Computed values

With DFT (PBEsol), we obtain for monoclinic GaAl$_{4}$As$_{5}$ [#8] a volume of 22.9 Å³ per atom.

Calculations on tetragonal InBN$_{2}$ [#115] (uniaxial strain ∥ [110]: +1.5%) with GW (G0W0@PBE) yield a calculated band gap of 1.32 eV.

Calculations on ZrGe [Pnma] with DFT (PBEsol) yield a density of states within about 0.2 eV of the Fermi level of 0.227 states/eV per atom.

With HSE06@PBE, we obtain for orthorhombic SnSi$_{3}$O$_{8}$ [#65] (under +3.38% shear between [010] and [001]) a calculated band gap of 5.48 eV.

With r2SCAN+rVV10, we obtain for SnSiGeO6 [P1] (-1.5% biaxial strain in the (001) plane) a mean electron effective mass of 0.46 electron masses.

With DFT (PBE), we obtain for IrPt2NiSi4 [Pm] (+0.75% biaxial strain in the (100) plane) a longest distance from Si to its first shell of neighbours of 2.803 Å and a strain normal to the (100) plane of -0.540 %.

With DFT (PBE), we obtain for hexagonal NbN [#186] a density of states within about 0.2 eV of the Fermi level of 0.296 states/eV per atom and a mean Fermi velocity of 3.190 10⁵ m/s.

With PBE+D3(BJ), we obtain for trigonal Hf$_{2}$ZrSSe$_{5}$ [#156] ((0001) biaxial strain, ε = +1.5%) a strain normal to the (0001) plane of -0.617 %.

Calculations on cubic Mo$_{6}$RuNi [#200] (uniaxial strain ∥ [001]: -4.5%) with DFT-LDA yield a calculated band gap of 0.00 eV.

Calculations on monoclinic LaYCo$_{4}$P$_{4}$ [#12] (spin-polarized, FM) with r2SCAN+rVV10 yield a density of states within about 0.2 eV of the Fermi level of 0.344 states/eV per atom, a spin polarisation near the Fermi level of 6.06 % and a largest spin moment on one atom of 0.918 μB.

Calculations on trigonal Sn$_{3}$S$_{4}$Se$_{2}$ [#164] with DFT-LDA yield a calculated band gap of 0.66 eV.

Calculations on hexagonal ZnGeN$_{2}$ [#187] (at p = 4 GPa) with PBE+D3(BJ) yield a volume of 12.3 Å³ per atom. Experiment gives ZnGeN2 (Pna21) at ambient pressure a volume of 11.40 Å³/atom (diffraction).

With mBJ, we obtain for orthorhombic Pb$_{2}$SnSeTe$_{2}$ [#44] ((010) biaxial strain, ε = +1.6%) a calculated band gap of 0.70 eV.

Calculations on a sheet of MnPTe3 with DFT (PBE) yield a net magnetic moment of 0.30 μB per atom.

Calculations on rhombohedral Ba$_{2}$BiTaO$_{6}$ [#148] ((0001) biaxial strain, ε = -1%) with HSE06 hybrid DFT yield a calculated smallest direct gap of 3.713 eV. In experiments on Ba2BiTaO6 (R-3), the band gap is 3.2 eV (film, 40 nm, optical absorption).

With DFT (PBE), we obtain for cubic PbSbO$_{3}$ [#221] a lattice constant a of 4.224 Å, a density of 8.305 g/cm³ and a mean distance to the nearest neighbour of 2.287 Å.